DFT results

When the (01-15) surface plane of HfZnO3 (space group R-3c, No. 167) is calculated with r2SCAN, the surface energy γ is 1.41 J m-2.
In experiments on Fe3(PO4)2 (P21/c), the volume is 11.52 Å³/atom (60 K, diffraction). When sarcopside Fe3(PO4)2 (space group P21/c) is calculated with r2SCAN+U, the V/N is 11.7 A^3/atom.
We ran r2SCAN on Ru5La2B4 (space group Fmmm, No. 69) and found that its rigidity modulus is 71 GPa and its E-modulus is 187 GPa.
When ScI3 (scandium(III) iodide) (space group R-3, No. 148) is calculated with r2SCAN+rVV10, the V/N is 37.9 A^3/atom.
We ran diffusion Monte Carlo on cohesion (with LDA's fixed nodes) on Ba2CaO3 (space group Fddd) and found that its diffusion Monte Carlo cohesive energy is 5.21 eV atom⁻¹.
We ran r2SCAN+rVV10 on InMgCuTe3 (space group Cm, No. 8) and found that its heat of formation is -0.54 eV atom⁻¹.
As measured, K2S3O6 (Pnma) has a density of 2.304 g/cm³ (orthorhombic). We ran r2SCAN on K2S3O6 (dipotassium trithionate) (space group Pnma, No. 62) and found that its density is 2.33 g cm⁻³, its decomposition energy (negative if stable) is 41 meV atom⁻¹ and its atomization energy per atom is 4.11 eV atom⁻¹.
We ran PBEsol on the (311) surface plane of spinel Ti2CuS4 (space group Fd-3m, No. 227) and found that its surface energy γ is 0.73 J m-2.
We ran r2SCAN on Ti5Mn3Y3Ca5O24 (space group P1, No. 1) and found that its density is 4.64 g cm⁻³ and its decomposition energy (negative if stable) is 18 meV atom⁻¹.
When InPd2Sr (space group P63/mmc, No. 194) is calculated with r2SCAN, the net magnetic moment μ is 0.00 μ_B/atom.
We ran r2SCAN+U on Li3FeCr2O6 (space group C2/m) and found that its energy gain ΔE of the spin-spiral (SS) state vs. the lowest collinear state is 0.0 meV per magnetic atom, its proportion of the spin-twist energy penalty cancelled by competing interactions is 50 %, its angle away from parallel or antiparallel alignment for the spiral's nearest rotating spins is 0.00 ° and its spin-spiral rotation angle per unit length is 0 ° per nm.
We ran r2SCANh on NiCrTiS4 (space group Imma) and found that its calculated E_g is 0.00 eV.